First-principles data

GGA-PBEsol run on tetragonal strontium palladium arsenide SrPd2As2 (#139) finished: C33 = 141.3 GPa, C44 = 43.80 GPa, Poisson's ratio (Voigt–Reuss–Hill average) = 0.321, polycrystalline P-wave velocity = 4.299 km s⁻¹, speed of sound (shear waves, polycrystal) = 2.208 km s⁻¹, elastic-constant Debye temperature TD = 273.8 K [measured: Debye temperature = 298 K (ThCr2Si2-type, collapsed tetragonal, single crystal, calorimetric, low-temperature heat capacity)]
r²SCAN run on trigonal strontium magnesium phosphide SrMg2P2 (#164) finished: C33 = 109.6 GPa, C44 = 49.32 GPa, Poisson's ratio (Voigt–Reuss–Hill average) = 0.194, polycrystalline P-wave velocity = 6.475 km s⁻¹, speed of sound (shear waves, polycrystal) = 3.989 km s⁻¹, elastic-constant Debye temperature TD = 459.6 K
GGA-PBEsol run on tetragonal intermetallic HfPd5Al (#123) finished: C33 = 246.1 GPa, C44 = 85.50 GPa, Poisson's ratio (Voigt–Reuss–Hill average) = 0.313, polycrystalline P-wave velocity = 4.954 km s⁻¹, speed of sound (shear waves, polycrystal) = 2.584 km s⁻¹, elastic-constant Debye temperature TD = 344.2 K
GGA-PBEsol run on rhombohedral intermetallic Zr2Mo3Ir (#166) finished: C33 = 358.1 GPa, C44 = 54.90 GPa, Poisson's ratio (Voigt–Reuss–Hill average) = 0.363, polycrystalline P-wave velocity = 5.407 km s⁻¹, speed of sound (shear waves, polycrystal) = 2.510 km s⁻¹, elastic-constant Debye temperature TD = 324.9 K
GGA-PBEsol run on tetragonal scandium gold oxide Sc2AuO2 (#139) finished: C33 = 168.4 GPa, C44 = 27.89 GPa, isotropically averaged Drude plasma energy = 4.336 eV, ħω_p,ab = 5.292 eV, ωp ∥ c = 0.621 eV, ρ × λ (directional average) = 20.62 10⁻¹⁶ Ω m²
GGA-PBEsol run on hexagonal HfZrCN (#187) finished: C33 = 530.2 GPa, C44 = 119.1 GPa, Poisson's ratio (Voigt–Reuss–Hill average) = 0.247, polycrystalline P-wave velocity = 6.642 km s⁻¹, speed of sound (shear waves, polycrystal) = 3.848 km s⁻¹, elastic-constant Debye temperature TD = 554.3 K
GGA-PBEsol run on Zr5VC2N4 (P-6m2) finished: C33 = 549.0 GPa, C44 = 100.3 GPa, Poisson's ratio (Voigt–Reuss–Hill average) = 0.269, polycrystalline P-wave velocity = 7.885 km s⁻¹, speed of sound (shear waves, polycrystal) = 4.433 km s⁻¹, elastic-constant Debye temperature TD = 650.0 K
SG4 run on tetragonal intermetallic CaPdAl6 (#123) finished: C33 = 125.4 GPa, C44 = 43.64 GPa, Poisson's ratio (Voigt–Reuss–Hill average) = 0.296, polycrystalline P-wave velocity = 6.271 km s⁻¹, speed of sound (shear waves, polycrystal) = 3.376 km s⁻¹, elastic-constant Debye temperature TD = 420.0 K
GGA-PBEsol run on tetragonal strontium ruthenium rhodium silicide SrRuRhSi2 (#119) finished: C33 = 116.8 GPa, C44 = 74.48 GPa, isotropically averaged Drude plasma energy = 3.986 eV, ħω_p,ab = 3.466 eV, ωp ∥ c = 4.861 eV, ρ × λ (directional average) = 16.14 10⁻¹⁶ Ω m²
SOGGA run on tetragonal intermetallic VCo3Ga2 (#123) finished: C33 = 288.9 GPa, C44 = 140.0 GPa, Poisson's ratio (Voigt–Reuss–Hill average) = 0.303, polycrystalline P-wave velocity = 6.286 km s⁻¹, speed of sound (shear waves, polycrystal) = 3.341 km s⁻¹, elastic-constant Debye temperature TD = 494.8 K
GGA-PBEsol run on tetragonal intermetallic Sc4Co (#87) finished: C33 = 134.3 GPa, C44 = 36.11 GPa, Poisson's ratio (Voigt–Reuss–Hill average) = 0.328, polycrystalline P-wave velocity = 5.052 km s⁻¹, speed of sound (shear waves, polycrystal) = 2.559 km s⁻¹, elastic-constant Debye temperature TD = 314.4 K
GGA-PBEsol run on tetragonal magnesium aluminum tin arsenide MgAl2SnAs4 (#121) finished: C33 = 87.07 GPa, C44 = 37.88 GPa, highest phonon frequency at q = 0 for the cell used in the calculation = 346.0 cm^-1, Poisson's ratio (Voigt–Reuss–Hill average) = 0.296, polycrystalline P-wave velocity = 4.908 km s⁻¹, speed of sound (shear waves, polycrystal) = 2.641 km s⁻¹
GGA-PBEsol run on MgYNi2Ga2 (P-3m1) finished: C33 = 125.8 GPa, C44 = 38.87 GPa, isotropically averaged Drude plasma energy = 5.492 eV, ħω_p,ab = 5.915 eV, ωp ∥ c = 4.530 eV, ρ × λ (directional average) = 9.757 10⁻¹⁶ Ω m²
GGA-PBEsol run on tetragonal intermetallic Ta2NbIr (#131) finished: C33 = 495.3 GPa, C44 = 96.43 GPa, Poisson's ratio (Voigt–Reuss–Hill average) = 0.290, polycrystalline P-wave velocity = 5.114 km s⁻¹, speed of sound (shear waves, polycrystal) = 2.780 km s⁻¹, elastic-constant Debye temperature TD = 361.1 K
GGA-PBEsol run on HgZn4SSe4 (R3m) finished: C33 = 118.4 GPa, C44 = 22.00 GPa, Poisson's ratio (Voigt–Reuss–Hill average) = 0.324, polycrystalline P-wave velocity = 4.053 km s⁻¹, speed of sound (shear waves, polycrystal) = 2.068 km s⁻¹, elastic-constant Debye temperature TD = 243.0 K
GGA-PBEsol run on BaAgGaSn2 (I4mm) finished: C33 = 78.28 GPa, C44 = 35.08 GPa, isotropically averaged Drude plasma energy = 5.094 eV, ħω_p,ab = 5.727 eV, ωp ∥ c = 3.499 eV, ρ × λ (directional average) = 16.82 10⁻¹⁶ Ω m²